S (I4/mmm) by HISS -> computed electronic band gap 0.0 eV [expt.: S (Fddd): band gap = 2.6 eV (300 K)]
MgHgZnTe₃ (magnesium mercury zinc telluride) (Imm2, #44) by DFT-r2SCAN -> computed electronic band gap 1.1 eV
Rb2BaPtO4 (I-4m2) by DFT-r2SCAN (remark: doubtful: a missing or small moment may come from starting with too little spin, or none) -> computed electronic band gap 0.0 eV
Ru-Mo compound RuMo₃ (P2₁/m, #11), at p = 6 GPa by SCAN -> computed electronic band gap 0.0 eV [expt.: RuMo3 (A15, Pm-3n) at ambient pressure: band gap = 0 eV (a metal, no gap)]
Pb2CdSnS4 (R-3m) by DFT-r2SCAN -> computed electronic band gap 0.6 eV
hexagonal Sb₂Te (P-3m1, #164), [11-20] axis strained by +3%, remaining dimensions unchanged by HSE06+D3(BJ) -> computed electronic band gap 0.0 eV
Rb₅AgO₂Se (P4/mmm, #123), cell parameters taken from Rb₅AgO₂Te by DFT-HSE06 -> computed electronic band gap 2.3 eV
W₂Mo₂NbCrC₆ (Cm, #8), under biaxial strain of -3.6% in the (001) plane by DFT-r2SCAN -> computed electronic band gap 0.0 eV
PrSCl (P4/nmm, #129) by DFT-HSE06 -> computed electronic band gap 1.7 eV
Mg₂ZnO₃ (magnesium zinc oxide) (P-3m1, #164) by WC -> computed electronic band gap 3.1 eV
SbGa₃Se₆ (P2₁/m, #11), cell parameters taken from SbAs₃Se₆ by rev-vdW-DF2 -> computed electronic band gap 0.5 eV
ZnSc₂GeN₄ (I-42m, #121), cell parameters taken from ZnIn₂GeN₄ by DFT-HSE06 -> computed electronic band gap 3.2 eV
Li₇TaO₆ (lithium tantalum oxide) (R3, #146) by rVV10 -> computed electronic band gap 4.5 eV
Sc2Co3Si (P63/mmc) by DFT-r2SCAN -> computed electronic band gap 0.0 eV
MgZnBiSbN₄ (Pc, #7) by DFT-HSE06 -> computed electronic band gap 1.7 eV
Ta₂PdS₆ (tantalum palladium sulfide) (C2/m, #12), under biaxial strain of +0.75% in the (001) plane by HSE06+D3(BJ) (remark: doubtful) -> computed electronic band gap 0.5 eV [expt.: Ta2PdS6 (C2/m): band gap = 0.82 eV (nanostructure, 3 layers)]
ordered Si₀.₇₅Ge₀.₂₅C (Amm2, #38), at p = 6 GPa by DFT-HSE06 -> computed electronic band gap 2.8 eV
MnPdPtO₆ (manganese palladium platinum oxide) (P-31c, #163), collinear AFM, moments changing sign from one (0001) plane to the next by DFT-PBEsol -> computed electronic band gap 1.1 eV
SrCoCuGe₂ (strontium cobalt copper germanide) (I-4m2, #119) by DFT-PBEsol -> computed electronic band gap 0.0 eV
Li2RaGeSe4 (I-42m), -2.4% uniaxial strain along [100] by DFT-HSE06 -> computed electronic band gap 2.5 eV
Sr₆TeS₄Se (C2/m, #12), at p = 2 GPa by DFT-HSE06 -> computed electronic band gap 2.9 eV
Li2CdGeTe4 (I-42m) by DFT-HSE06 -> computed electronic band gap 1.5 eV
TlInCdGeS₄ (I222, #23) by DFT-HSE06 -> computed electronic band gap 1.1 eV
NbSn₂Se₆ (niobium tin selenide) (C2/m, #12) by rVV10 -> computed electronic band gap 0.0 eV
Li-Ga compound Li₃Ga (Fm-3m, #225) by DFT-PBEsol -> computed electronic band gap 0.0 eV
paratellurite (TeO₂), (001) plane strained biaxially by +3%, remaining dimensions unchanged by DD-RSH-CAM -> computed electronic band gap 4.5 eV [expt.: unstrained TeO2 (α, P41212): optical gap = 3.75 eV]
Mg2Si3 (Pnnm) by DFT-HSE06 -> computed electronic band gap 0.0 eV
Co-Cu-Al compound Co₄CuAl₅ (R-3m, #166), under biaxial strain of +3% in the (0001) plane by v2-sregTM -> computed electronic band gap 0.0 eV
Co-Ni-Cu-Sn compound CoNi₂CuSn₄ (P3m1, #156), [0001], [11-20] shear strain component = +3.38% by HLE17 -> computed electronic band gap 0.0 eV
Pt-Pd compound PtPd₃ (Cmmm, #65) by DFT-HSE06 -> computed electronic band gap 0.0 eV
NbAs (I41md), +1.5% shear strain between [100] and [001] by DFT-PBEsol -> computed electronic band gap 0.0 eV [expt.: unstrained NbAs (I41md): band gap = 0 eV (a metal, no gap)]
C₁₀H₁₀Cl₄N₂Pt (C2/m, #12), at p = 6 GPa by r2SCAN+rVV10 -> computed electronic band gap 1.2 eV